First-principles data

When EuZnGeS4 (Fddd) is calculated with BLYP, the volume is 25.0 Å³ per atom. Experimentally, EuZnGeS4 (Fddd) has a volume of 23.04 Å³/atom (296 K, diffraction).
We ran r2SCANh on sillenite-type Bi12GeO20 and found that its volume is 15.9 Å³ per atom. Experiment gives it a volume of 15.82 Å³/atom (diffraction).
We ran revTPSS on Pd3P2S8 (P-3m1) and found that its volume is 23.8 Å³ per atom. As measured, it has a volume of 22.54 Å³/atom (diffraction).
When Pb7Bi4Se13 (C2/m) is calculated with MS2, the volume is 29.0 Å³ per atom. Experiment gives it a volume of 28.43 Å³/atom (100 K, diffraction).
When PbO (lead(II) oxide) (P4/nmm) is calculated with LDA, the volume is 19.0 Å³ per atom. In experiments on it, the volume is 19.63 Å³/atom (78 K, diffraction).
When Cs2Hg6S7 (P42nm) is calculated with RPBE, the volume is 31.4 Å³ per atom. Experimentally, it has a volume of 27.62 Å³/atom (215 K, diffraction).
When Bi2MoO6 (P21/c) is calculated with PBEsol, the volume is 14.8 Å³ per atom. As measured, Bi2MoO6 (Pca21) has a volume of 13.64 Å³/atom (diffraction).
We ran PBE on alpha-lanthanum dicarbide and found that its volume is 17.1 Å³ per atom. Experimentally, it has a volume of 16.95 Å³/atom (diffraction).
We ran RPBE on YbAgGe (P-62m) and found that its volume is 22.1 Å³ per atom. Measurements on it find a volume of 19.81 Å³/atom (diffraction).
When BaTi5O11 (barium pentatitanate) (P21/c) is calculated with r2SCAN+rVV10, the volume is 11.7 Å³ per atom. As measured, it has a volume of 11.77 Å³/atom (diffraction).
When B20 CoSi (P213) is calculated with HSE06, the volume is 11.0 Å³ per atom.
When HfAu2 (I4/mmm) is calculated with PBE, the volume is 18.7 Å³ per atom.